Simulation summary

MnAs2O4 (P21/c) was studied in r2SCAN+U+rVV10, where its largest local moment equals 4.04 Bohr magnetons, its magnetisation μ0M equals 0.00 T and its FM stabilisation energy against the most favourable competing order equals -58 meV per magnetic atom.
NiSi3P4 (No. 121) was studied in DFT (r2SCAN), where its volume per atom equals 17 Å³/atom. As measured, it has a volume of 17.22 Å³/atom (diffraction).